Computed values

| Crystal | Space group | System | Method | Result | measured |
|---|---|---|---|---|---|
| Co4RuSi10 | C2/m | +0.75% strain applied along the [010] axis | DFT-PBE | longest Co bond length in the first coordination shell 2.397 Å; average lateral strain -0.265 % | - |
| Mo | Im-3m | at 2 GPa | spline MEAM (force field) | cell volume per atom 15.8 Å³/atom | Mo (Im-3m) at ambient pressure: volume 15.57 Å³/atom (diffraction) |
| CuO2Sn | Pm | under 1.5 GPa pressure | DFT (LDA) | density of states N(E) averaged over approximately EF ± 0.2 eV 0.287 states/eV per atom; mean carrier speed at the Fermi energy 3.666 10⁵ m/s | - |
| Ag6AuCo5 | P3m1 | same cell size and shape as Co5Ag6Cu | BLYP | magnetization M 0.72 μB/atom | - |